Computed values

Q: What does SevenNet-l3i5 (machine-learned potential) give for Ru2CoNi in P2/m (remark: without LO-TO splitting)?
A: The maximum zone-center phonon frequency (no LO-TO splitting) is 282 cm^-1.

Task: estimate the DFT-LDA result for ordered KSn0.5Ge0.5Cl3 in Pm, No. 6.
Answer: atomic volume 26.6 Å³/atom

Task: estimate the PBE+U result for AgMnVF6 (silver manganese vanadium fluoride) in C2, No. 5.
Answer: net spin moment 0.33 μB/atom

Task: estimate the vdW-DF-cx result for PdNiGe2 (palladium nickel germanide) in P21/m, No. 11 (-1.5% biaxial strain in the (010) plane).
Answer: electronic DOS in a window of about ±0.2 eV centered on the Fermi energy 0.336 states/eV per atom

Task: estimate the DFT-LDA result for SnAlS2F in P4/mmm.
Answer: theoretical electronic band gap 0.00 eV

Q: What does GGA-PBEsol give for TaVN2 in P4/mmm (at 10 GPa)?
A: The volume strain εV is -2.686 %.

Task: estimate the r2SCAN+rVV10 result for CdCO3 in R-3c (on the lattice of MgCO3).
Answer: directional harmonic mean hole mass ⟨1/mh*⟩⁻¹ 1.423 mₑ

Q: What does GFN1-xTB (tight binding) give for silicon carbide in P3m1, No. 156 (at 4.5 GPa)?
A: The atomic volume is 11.1 Å³/atom.
Measurements on SiC (27-layer polytype, R3m) at ambient pressure find a volume of 10.34 Å³/atom (diffraction).

Q: What does GGA-PBEsol give for cubic double perovskite barium yttrium tantalate?
A: The isotropic shear modulus μ (Hill approximation) is 86.37 GPa, the Hill-averaged Young's modulus is 217.5 GPa, the elastic tensor component C11 is 304.5 GPa, the elastic tensor component C12 is 73.32 GPa and the elastic tensor component C44 is 70.98 GPa.

Q: What does PET-OMat-S+D3(BJ) (machine-learned potential) give for LiSbSe2 in I41/amd (+0.75% biaxial strain in the (100) plane)?
A: The atomic volume is 22.2 Å³/atom.

Task: estimate the GGA-PBEsol result for YAl3InN5 in Imm2 (on the lattice of YSc3InN5).
Answer: average electron effective mass 0.12 mₑ

Task: estimate the GGA-PBEsol result for silver chromium disulfide in R3m, No. 160.
Answer: atomic volume 17.4 Å³/atom
Experiment gives it a volume of 18.11 Å³/atom (diffraction).

Q: What does DFT-LDA give for InGa3Al2P6 (indium gallium aluminum phosphide) in P-4m2, No. 115 (remark: doubtful: it includes the strain energy of another functional's geometry)?
A: The E_f is -0.42 eV/atom.

Task: estimate the MACE-MPA-0 (machine-learned potential) result for Ag6ScAl5O12 (silver scandium aluminum oxide) in P-31m, No. 162.
Answer: atomic volume 11.9 Å³/atom

Task: estimate the GGA-PBE result for Ba2LaNbO6 (barium lanthanum niobium oxide) in Amm2, No. 38.
Answer: E_f -2.95 eV/atom

Task: estimate the GGA-PBE result for the Ni-Pd-Sn compound Ni2PdSn in Fm-3m, No. 225 (remark: without LO-TO splitting).
Answer: maximum zone-center phonon frequency (no LO-TO splitting) 209 cm^-1

Q: What does GGA-PBEsol give for Sr2Mn2O5 (strontium manganese oxide) in P4/mmm, No. 123 (spins ferromagnetic)?
A: The atomic volume is 12.1 Å³/atom.
Measurements on Sr2Mn2O5 (Pbam) find a volume of 12.58 Å³/atom (diffraction).

Q: What does MACE-MPA-0 (machine-learned potential) give for B2 indium bismuthide?
A: The atomic volume is 29.4 Å³/atom.
Experiment gives InBi (P4/nmm) a volume of 29.88 Å³/atom (diffraction).

Q: What does GGA-PBE give for ordered GaP0.75Sb0.25 in Amm2, No. 38?
A: The E_f is -0.30 eV/atom.

Q: What does GW (G0W0@PBE) give for ordered Ga0.5Al0.5N in P3m1, No. 156 (+2.25% biaxial strain in the (0001) plane)?
A: The theoretical electronic band gap is 3.54 eV.

Q: What does GGA-PBEsol give for SnHgSeTe in R3m, No. 160?
A: The electronic DOS in a window of about ±0.2 eV centered on the Fermi energy is 0.413 states/eV per atom and the average Fermi velocity is 7.571 10⁵ m/s.

Q: What does MACE-MPA-0 (machine-learned potential) give for Ti2AlN3 (titanium aluminum nitride) in P63mc, No. 186?
A: The lowest zone-center optical phonon frequency (negative if imaginary) is 84.00 cm^-1.

Q: What does r²SCAN give for ordered W0.75Mo0.25 in R-3m, No. 166 (+2% biaxial strain in the (0001) plane, other dimensions held)?
A: The theoretical electronic band gap is 0.00 eV.

Q: What does DFT-LDA give for the Pd-Ni compound Pd2Ni5 in R-3m, No. 166 (spins ferromagnetic)?
A: The net spin moment is 0.57 μB/atom.

Q: What does HSE give for ScInO3 (scandium indium oxide) in R32, No. 155 (+1% biaxial strain in the (0001) plane)?
A: The theoretical electronic band gap is 4.40 eV.

Q: What does GGA-PBEsol give for Ti3Nb2CN4 in R3m, No. 160 (-2% uniaxial strain along [0001])?
A: The lattice parameter a is 3.037 Å, the lattice parameter c is 36.95 Å, the density is 6.708 g/cm3, the mean NN distance is 2.133 Å, the shortest bond length from N to its first coordination sphere is 2.097 Å and the longest center-to-vertex distance in the N coordination polyhedron is 2.182 Å.

Task: estimate the PET-OMat-S (machine-learned potential) result for Al4P2AsSb in Amm2.
Answer: E_f -0.42 eV/atom

Q: What does PBE+D3(BJ) give for CdTe5 in Pmna (+1% uniaxial strain along [010]) (remark: doubtful)?
A: The ΔE vs. the undeformed cell is 0.693 meV per atom.

Q: What does GGA-PBEsol give for ordered AlP0.5As0.5 in P-4m2, No. 115?
A: The atomic volume is 21.7 Å³/atom.

Task: estimate the TPSS result for the Ni-Ag compound NiAg in Pm-3m, No. 221.
Answer: net spin moment 0.13 μB/atom

Q: What does GGA-PBE give for HfCo3P2 (hafnium cobalt phosphide) in P6/mmm, No. 191?
A: The lowest zone-center optical phonon frequency (negative if imaginary) is 67.82 cm^-1.

Task: estimate the GGA-PBE result for the Ag-Sn compound AgSn3 in Pm-3m, No. 221 (+3% shear strain between [001] and [110]) (remark: doubtful).
Answer: electronic DOS in a window of about ±0.2 eV centered on the Fermi energy 0.391 states/eV per atom and ΔE vs. the undeformed cell 1.023 meV per atom